Simulation summary

* Pb2MnO4 (P-421c): PBE+D3 calculated band gap 1.41 eV
* tetragonal BiOI (P4/nmm): HSE06 hybrid DFT (remark: it relaxed far from the starting structure) calculated least direct gap 2.76 eV [experiment: smallest direct gap 1.94 eV (298 K, optical absorption)]
* monoclinic Pb₃BiV₃O₁₂ (No. 9): B3LYP volume 17.7 Å³ per atom
* hexagonal Zr₅Pb₃ (No. 193): MS2 lattice constant a 8.571 Å, lattice constant c 5.827 Å [experiment: a = 8.529, c = 5.864 Å (D8_8)]
* monoclinic Bi₃O₄Cl (No. 15): DFT (PBEsol) calculated band gap 2.23 eV [experiment: optical gap 2.79 eV (powder, indirect)]
* iseite (Mn₂Mo₃O₈), geometry: r2SCAN+U: HSE06 hybrid DFT calculated least direct gap 2.64 eV
* NaBa2Cu3S5 (C2/m): HSE06 hybrid DFT calculated least direct gap 2.19 eV
* K2AgVS4 (Fddd): PBE+D3 energy of formation -0.96 eV per atom
* iron pyrite (FeS₂), r²SCAN-relaxed geometry: HISS calculated least direct gap 3.01 eV
* monoclinic PbCu₂O₂ (No. 15): LAK calculated band gap 1.07 eV [experiment: band gap 1.7 eV (powder, optical measurement)]
* rhombohedral scandium(III) chloride (ScCl₃) (No. 148): HSE06 hybrid DFT calculated least direct gap 5.53 eV
* wurtzite GaN (P63mc), on the r2SCAN structure: B3LYP calculated least direct gap 3.61 eV [experiment: band gap 3.44 eV (hexagonal, 298 K)]
* rock-salt strontia: optB88-vdW lattice constant a 5.165 Å [experiment: a = 5.16 Å (cubic)]
* orthorhombic Rh₂Si (No. 62): r²SCAN+rVV10 cohesive energy 6.24 eV per atom
* MgNb2O6 (Pbcn): HSE06+D3 energy of formation -2.83 eV per atom [experiment: formation enthalpy -2576 kJ/mol (powder, DSC heat of reaction of MgO with Nb2O5)]
* marcasite-type RuP2 (Pnnm): revPBE volume 14.9 Å³ per atom [experiment: volume 14.42 Å³/atom (diffraction)]
* orthorhombic calcium metaniobate (CaNb₂O₆) (No. 60): AM05 lattice constant a 14.977 Å, lattice constant b 5.825 Å, lattice constant c 5.197 Å [experiment: a = 14.94, b = 5.73, c = 5.22 Å (single crystal, single-crystal X-ray photographs, on the paper's own axes)]
* 2H-molybdenum diselenide (No. 194): r2SCAN meta-GGA lattice constant a 3.320 Å, lattice constant c 13.643 Å [experiment: a = 3.292, c = 12.936 Å (X-ray diffraction)]
* tetragonal lithium hydroxide (LiOH) (No. 129): DFT (PBE) volume 9.8 Å³ per atom [experiment: volume 9.08 Å³/atom (diffraction)]
* A15 trimolybdenum silicide (No. 223): revPBE energy of formation -0.31 eV per atom [experiment: formation enthalpy -125.2 kJ/mol, or -0.3244 eV/atom (single crystal, 298 K)]
* rock-salt lanthanum nitride (No. 225): DFT (PBEsol) volume 18.1 Å³ per atom [experiment: volume 18.50 Å³/atom (diffraction)]
* witherite (barium carbonate) (No. 62): r²SCANh calculated band gap 5.95 eV
* calomel (mercury(I) chloride), structure from r2SCAN with the rVV10 vdW correction: HSE06 hybrid DFT calculated band gap 3.31 eV [experiment: band gap 3.5 eV]
* spinel cadmium chromium sulfide (No. 227): vdW-DF2 energy of formation -0.83 eV per atom
* Rh2VSn (I4/mmm): PBE+D3 net moment 0.30 μB per atom
* orthorhombic BaHgSe₂ (No. 26): r2SCAN meta-GGA energy of formation -1.34 eV per atom
* orthorhombic Cs₂MgGe₃Se₈ (No. 19): HSE06+D3 calculated band gap 2.42 eV [experiment: band gap 2.04 eV (orthorhombic)]
* hexagonal Sc₅Si₃ (No. 193): PET-OMATPES (a learned potential that was trained on r²SCAN), at its own relaxed structure and not DFT's energy of formation -0.80 eV per atom [experiment: formation enthalpy -719.1 kJ/mol (solute-solvent drop calorimetry at 1473 K)]
* B1 zirconium monocarbide: r²SCAN0 elastic constant C33 501 GPa, elastic constant C44 185 GPa, elastic constant C66 185 GPa [experiment: C44 159.3 GPa (cubic, single crystal, 298 K)]
* scheelite-type BaMoO4 (I41/a): DFT-LDA (remark: of the electrons alone, at long wavelengths) refractive index 1.95, birefringence 0.000815
* rock-salt calcium selenide (No. 225): revPBE lattice constant a 6.021 Å [experiment: a = 5.91 Å (rocksalt)]
* orthorhombic CsGdCdSe₃ (No. 63): DFT (PBEsol) lattice constant a 4.254 Å, lattice constant b 15.827 Å, lattice constant c 11.039 Å [experiment: a = 4.278, b = 15.832, c = 11.155 Å (153 K, diffraction, on the paper's own axes)]